Simulation summary

Compound & Space group & System & Method & Remark & ω_max(Γ) [cm⁻¹] & experimental value \\
\hline
Al6NiZn2 & P-62m & - & MACE-MPA-0 (machine-learned potential) & without LO-TO splitting & 291 & - \\
platinum & R-3m & - & LDA & without LO-TO splitting & 171 & - \\
MgLaPt2P2 & P-3m1 & on the lattice of MgLaNi2P2 & PBEsol & without LO-TO splitting & 389 & - \\
N3NbTiW & Cm & - & PET-OMAD-S (machine-learned potential) & without LO-TO splitting & 634 & - \\
ordered Cs0.25Rb0.25Li0.5I & Imm2 & +2% biaxial strain in the (100) plane, other dimensions held & r2SCAN & without LO-TO splitting & 309 & - \\
Hf3S2Se2Te2 & P3m1 & -1.5% biaxial strain in the (0001) plane & r2SCAN+D3(BJ) & without LO-TO splitting & 304 & - \\
ordered Mg0.5Cd0.25Hg0.25Te & P3m1 & - & SevenNet-l3i5+D3(BJ) (machine-learned potential) & without LO-TO splitting & 243 & - \\
B2PSb & P-4m2 & - & PBEsol & without LO-TO splitting & 702 & - \\
ScPdAg & I4mm & - & PET-OMat-S (machine-learned potential) & without LO-TO splitting & 213 & - \\
Ge4SF6 & R3 & at 1.5 GPa & SevenNet-l3i5+D3(BJ) (machine-learned potential) & without LO-TO splitting & 413 & - \\
SrAl2O4 & Pnma & - & rigid-ion Morse (force field) & without LO-TO splitting & 841 & - \\
GdScO3 & Pnma & - & PBEsol & without LO-TO splitting & 654 & highest zone-centre phonon 669 cm⁻¹ (single crystal, polarized Raman scattering at room temperature) \\
NaAgYInI6 & R3 & +2% biaxial strain in the (0001) plane & r2SCAN & without LO-TO splitting & 153 & - \\
Ag2EuSi2 & I4/mmm & - & PET-OMat-S (machine-learned potential) & without LO-TO splitting & 423 & - \\
beta-mercuric iodide & - & at 1 GPa & MACE-MPA-0+D3(BJ) (machine-learned potential) & without LO-TO splitting & 171 & HgI2 (red, P42/nmc) at ambient pressure: highest zone-centre phonon 144 cm⁻¹ (single crystal, B1g mode; some weaker modes not observed, Raman) \\
beta-cristobalite silica & I-42d & +3% uniaxial strain along [100] & r2SCAN & without LO-TO splitting & 1154 & unstrained SiO2 (rutile (stishovite), P42/mnm): highest zone-centre phonon 967 cm⁻¹ (Raman scattering) \\